Simulation summary

Q: What does PET-OMat-S (machine-learned potential) give for PTeS₂ in P1?
A: The volume is 34.4 Å³/atom.

Q: What does GGA-PBEsol give for cobalt palladium boride (CoPdB₂) in P2₁/c ((2+2) SL)?
A: The volume is 8.9 Å³/atom.

Task: estimate the GGA-PBEsol result for Ir2Si in Pnma.
Answer: volume 13.4 Å³/atom

Task: estimate the r2SCAN+D3(BJ) result for magnesium silver arsenide (MgAgAs) in P4/nmm.
Answer: volume 18.5 Å³/atom
Measurements on MgAgAs (F-43m) find a volume of 20.25 Å³/atom (diffraction).

Task: estimate the GGA-PBEsol result for cubic SnBaO₃ in Pm3̄m.
Answer: volume 14.0 Å³/atom
As measured, it has a volume of 13.87 Å³/atom (diffraction).

Q: What does SCAN+rVV10 give for zirconium niobium carbide (ZrNbC) in P3m1 ((3+3) SL)?
A: The volume is 15.4 Å³/atom.

Q: What does HSE12 give for MnP-type PdSi?
A: The volume is 14.6 Å³/atom.
In the lab, it shows a volume of 14.51 Å³/atom (diffraction).

Q: What does r2SCAN meta-GGA give for HfRb₂F₄Br₂ in C2/m?
A: The volume is 24.5 Å³/atom.

Q: What does MACE-MPA-0 (machine-learned potential) give for ordered Ba₀.₅Sr₀.₅Mg₂CuIn in P4mm ((2+2) SL)?
A: The volume is 26.5 Å³/atom.

Task: estimate the SevenNet-0 (machine-learned potential) result for barium lanthanum lutetium oxide (BaLaLuO₂) in P4/mmm ((1+1) SL).
Answer: volume 27.3 Å³/atom

Task: estimate the GGA-PBEsol result for KNaNb2O6 in Pmma (2 + 2 superlattice).
Answer: volume 12.5 Å³/atom

Task: estimate the GGA-PBEsol result for Fe3Ni3C2 in P312 (2 + 2 superlattice).
Answer: volume 9.6 Å³/atom